Computed values

Calculations on GaAlAsSb (P3m1) (-1% uniaxial strain along [1-100]) with GGA-PBE yield a lattice constant a of 4.201 Å, a lattice parameter c of 20.76 Å, a calculated density of 4.575 g/cm³, an average nearest-neighbor distance ⟨d_NN⟩ of 2.552 Å, a shortest Al–X distance (X in the first shell) of 2.491 Å and a maximum distance from Al to its first-shell neighbors of 2.690 Å. With GGA-PBEsol, we obtain for manganite (HMnO₂) a net magnetization of 0.00 μB/atom. With GGA-PBE, we obtain for monoclinic Li₃CrGe₂ (No. 15) a net magnetization of 0.00 μB/atom. With GGA-PBE, we obtain for orthorhombic HfTi₂VO₈ (No. 47) a formation energy from the elements of -2.89 eV atom⁻¹. With PET-OMAD-S (machine-learned potential), we obtain for tetragonal AlAsO₄ (No. 82) a mean atomic volume of 16.5 Å3/atom. In the lab, AlAsO4 (P3121) shows a volume of 13.66 Å³/atom (diffraction). With GGA-PBE, we obtain for tetragonal Ba₂CaWO₆ (No. 87) (+1.2% (110) biaxial strain) (remark: doubtful) a m_e* of 0.87 m_e. Calculations on wurtzite AlN (No. 186) with DFT-LDA yield a static relative permittivity of 8.4. In experiments on it, the static permittivity is 9.14 (wurtzite, average). Calculations on hexagonal Ag₃Ni₂In (No. 187) (+1% (0001) biaxial strain) with GGA-PBEsol yield a calculated VBM–CBM gap of 0.00 eV. Calculations on tetragonal TiAg (No. 129) with r2SCAN meta-GGA yield a density of states N(E) averaged over approximately E_F ± 0.2 eV of 0.528 states/eV per atom and an average electron speed at the Fermi level of 4.260 10⁵ m/s. With SevenNet-l3i5 (machine-learned potential), we obtain for monoclinic Pb₂Ge₃Si₇ (No. 8) (remark: without LO-TO splitting) a highest-frequency Γ mode without LO–TO splitting of 461 cm⁻¹. Calculations on tetragonal Pb₂ZrHfO₆ (No. 99) (keeping the Pb₂ZrTiO₆ lattice) with HSE06 hybrid DFT yield a calculated minimum direct band gap of 3.803 eV. Calculations on lonsdaleite (C) (+0.8% (0001) biaxial strain) with RPBE yield a calculated VBM–CBM gap of 3.52 eV. When unstrained C (phase not stated) is measured, the band gap is 5.47 eV (300 K). Calculations on Si5C3 (Cm) (-0.8% biaxial strain in the (001) plane) with PET-OMat-S (machine-learned potential) yield a strain energy of 1.549 meV/atom and a mean in-plane normal stress in the tension-positive convention of -2.359 GPa. Calculations on a freestanding sheet of VWSe₄ with vdW-DF-cx yield a net magnetization of 0.11 μB/atom. Calculations on trigonal MgZn₂O₃ (No. 156) with r2SCAN meta-GGA yield a calculated VBM–CBM gap of 1.70 eV. Measurements on MgZn2O3 (alloy, P63mc) find a band gap of 3.99 eV (film, optical transmission). Calculations on Re3B (Cmcm) (-1% biaxial strain in the (001) plane) with GGA-PBEsol yield a density of states N(E) averaged over approximately E_F ± 0.2 eV of 0.562 states/eV per atom, a strain energy of 4.578 meV/atom and a mean in-plane normal stress in the tension-positive convention of -6.125 GPa. With GGA-PBE, we obtain for BeO (F-43m) (-0.8% biaxial strain in the (111) plane) a mean atomic volume of 6.9 Å3/atom. Experimentally, unstrained BeO (P63mc) has a volume of 6.90 Å³/atom (diffraction). With GGA-PBE, we obtain for tetragonal Sr₂HfSnO₆ (No. 123) a calculated density of 6.725 g/cm³, an average nearest-neighbor distance ⟨d_NN⟩ of 2.226 Å, a lattice constant a of 4.135 Å, a lattice parameter c of 8.211 Å and a Sn-site bond length averaged over the 6 nearest neighbours of 2.060 Å. Calculations on B2NP (P3m1) with GGA-PBE yield a calculated density of 3.124 g/cm³, an average nearest-neighbor distance ⟨d_NN⟩ of 1.700 Å, a lattice constant a of 2.897 Å, a lattice parameter c of 4.871 Å and a first-shell ⟨d⟩ at the B site of 1.709 Å. With GGA-PBE, we obtain for orthorhombic GeSSe (No. 24) a calculated VBM–CBM gap of 1.85 eV. With GGA-PBEsol, we obtain for cubic MgN₂O₆ (No. 205) a mean atomic volume of 12.0 Å3/atom. With GGA-PBE, we obtain for rhombohedral Hg₂AsF (No. 166) (external pressure of 10 GPa) a density of states N(E) averaged over approximately E_F ± 0.2 eV of 0.248 states/eV per atom and an average electron speed at the Fermi level of 6.907 10⁵ m/s. Calculations on trigonal TaSiC₂ (No. 156) (+1.5% (0001) biaxial strain) with GGA-PBE yield a mean atomic volume of 12.6 Å3/atom. Calculations on monoclinic SnSi₂Ge₃ (No. 8) (44% unlike-species pairs, Cm ordering) with GGA-PBEsol yield a formation energy from the elements of 0.07 eV atom⁻¹. With GGA-PBEsol, we obtain for EuPd2Sn2 (P4/nmm) (-1.5% biaxial strain in the (100) plane) a mean atomic volume of 21.7 Å3/atom. With GGA-PBE, we obtain for CaMgF4 (Cmmm) (remark: without LO-TO splitting) a highest-frequency Γ mode without LO–TO splitting of 460 cm⁻¹. Calculations on 2H delafossite AgAlO₂ (+1.5% (0001) biaxial strain) with PBE0@PBE yield a calculated VBM–CBM gap of 3.61 eV. When unstrained AgAlO2 (β, cristobalite type) is measured, the band gap is 2.83 eV. Calculations on orthorhombic SnGeSi₆ (No. 38) (+1.6% axial strain in the [010] direction) with r2SCAN meta-GGA yield a strain energy of 2.551 meV/atom and a uniaxial stress (tension positive) of 2.325 GPa. With GGA-PBEsol, we obtain for Co2Ni3Si10 (Immm) (+2.4% uniaxial strain along [010], other dimensions held) an average nearest-neighbor distance ⟨d_NN⟩ of 2.315 Å, a shortest Si–X distance (X in the first shell) of 2.301 Å and a maximum distance from Si to its first-shell neighbors of 2.786 Å. Calculations on cubic Pt₃Au (No. 221) (keeping the Fe₃Au lattice) with GGA-PBEsol yield a bulk modulus of 663 GPa. With DFT-LDA, we obtain for orthorhombic BaHfTi₂O₇ (No. 74) a formation energy from the elements of -3.39 eV atom⁻¹. With MACE-MPA-0 (machine-learned potential), we obtain for Na2BeSiO4 (Pc) a lowest zone-center optical phonon frequency (negative if imaginary) of 121.1 cm⁻¹.